infinite-layer CaCuO2, [110] axis strained uniaxially by -0.75%; r²SCAN; volume 12 Å³ per atom
AuNiSb2 (P-3m1); PBEsol; phonon-limited resistivity at 300 K 12 μΩ cm
SiP (P63/mmc); HSE06+D3(BJ); volume 14 Å³ per atom; vs observed: SiP (Cmc21): volume 20.64 Å³/atom (293 K, diffraction)
CaLa2O4 (Fd-3m); MS0; volume 19 Å³ per atom
TeZr2 (P-3m1); r²SCAN; volume 25 Å³ per atom
Ag2CaCd2 (I4/mmm); optB88-vdW; density of states within about 0.2 eV of the Fermi level 0.458 states/eV per atom
ScAl2CNO (R-3m), -1.5% uniaxial strain along [11-20]; r²SCAN; lowest optical phonon at the zone centre (negative if imaginary) 114.8 cm⁻¹
GaIn3S2Se2 (Cm), P = 6 GPa; HSE06+D3(BJ) (remark: without LO-TO splitting); highest zone-center phonon 320 cm⁻¹
GaInLi2Mg2O6 (C2); MACE-MPA-0 (machine-learned potential); formation energy -2.2 eV per atom
Os2P2Y (I4/mmm); PBEsol (remark: without LO-TO splitting); highest zone-center phonon 460 cm⁻¹
Ga2Rh3V (P4/mmm); HSE06; theoretical band gap 0.0 eV
Sc2PtPd (P4/mmm); TM; volume 18 Å³ per atom
CaCdNH (P63mc); r²SCAN; hole mass (harmonic mean over directions) 0.928 m_e
AuK3O2 (Ibam), cell parameters taken from K3AgO2; HSE06; lowest optical phonon at the zone centre (negative if imaginary) 40.75 cm⁻¹
Al2GaN3 (I-4m2), [001] axis strained uniaxially by -3%; r²SCAN; energy relative to the unstrained cell 5.436 meV/atom; uniaxial stress, positive in tension -4.998 GPa
NaScRuH6 (F-43m), on the lattice of NaYRuH6; r²SCAN; static dielectric constant 38
VAl2F4 (I4/mmm), on the lattice of VTl2F4; PBEsol; magnetic moment 0.3 μB per atom
AgHg2I5 (P1); DD-PBE0; theoretical band gap 2.9 eV
GeSe4Sr2 (Ama2), biaxially strained by -2.25% in the (001) plane; r²SCAN; static dielectric constant 11
FeSi2 (P42/mnm); rVV10 (remark: doubtful: it includes the strain energy of another functional's geometry); formation energy -0.1 eV per atom; vs observed: FeSi2 (Cmce): formation enthalpy -18.6 kcal/mol (298 K)
HfInSn (Cmcm); vdW-DF-cx; density of states within about 0.2 eV of the Fermi level 0.493 states/eV per atom
CuO6V2 (P-1), [001] axis strained uniaxially by -1%; r2SCAN+rVV10; magnetic moment 0.1 μB per atom
AlClS (R3m); rev-vdW-DF2 (remark: without LO-TO splitting); highest zone-center phonon 565 cm⁻¹
Ta3VW2C3 (P3m1); PBEsol+DMFT; largest lasting moment of a d shell in the paramagnet 0.113 μB; largest instantaneous moment of a d shell 1.781 μB; mass enhancement of the quasiparticles 1.074